DFT results

Task: estimate the DFT-r2SCAN result for HfRhGe2 (space group Pbam).
Answer: volume 16.2 Å³/atom
When it is measured, the volume is 16.35 Å³/atom (diffraction).

Q: What does DFT-r2SCAN give for triclinic Bi8In3Nb4NiO28 (space group P1)?
A: The volume is 14.2 Å³/atom.

Task: estimate the DFT-r2SCAN result for NaTa3O8 (space group C2/c).
Answer: volume 12.1 Å³/atom
As measured, NaTa3O8 (Ibam) has a volume of 11.05 Å³/atom (diffraction).

Task: estimate the DFT-r2SCAN result for rhombohedral AlIr3ScY (space group R3m).
Answer: volume 17.1 Å³/atom

Q: What does DFT-r2SCAN give for orthorhombic Co5Fe2Ti (space group Pbam)?
A: The volume is 11.7 Å³/atom.

Task: estimate the DFT-r2SCAN result for orthorhombic CdSTe4Zn4 (space group Imm2).
Answer: volume 27.8 Å³/atom

Task: estimate the r2SCANh result for tetragonal Ga2MoO6 (space group P4_2/mnm).
Answer: volume 10.2 Å³/atom

Task: estimate the DFT-r2SCAN result for triclinic NbO48Si23 (space group P1).
Answer: volume 13.1 Å³/atom

Q: What does DFT-r2SCAN give for tetragonal Ag2GeMgO4 (space group I-4)?
A: The volume is 13.7 Å³/atom.

Q: What does DFT-HSE06 give for Cu2Al2TeS3 (space group C2)?
A: The volume is 20.7 Å³/atom.

Task: estimate the r2SCAN+rVV10 result for tetragonal Au8Rh (space group I4/mmm).
Answer: volume 16.8 Å³/atom

Task: estimate the DFT-r2SCAN result for cubic CuMg3Sc4 (space group Im-3m).
Answer: volume 21.4 Å³/atom

Task: estimate the DFT-r2SCAN result for rhombohedral HfMgO3 (space group R3c).
Answer: volume 11.3 Å³/atom

Q: What does optB86b-vdW give for rhombohedral BiSSbTe2 (space group R3m)?
A: The volume is 30.7 Å³/atom.

Q: What does DFT-r2SCAN give for orthorhombic AcSn5 (space group Immm)?
A: The volume is 29.7 Å³/atom.

Q: What does r2SCAN+rVV10 give for orthorhombic N3NaSi2 (space group Cmc2_1)?
A: The volume is 10.5 Å³/atom.
In experiments on it, the volume is 10.59 Å³/atom (293 K, diffraction).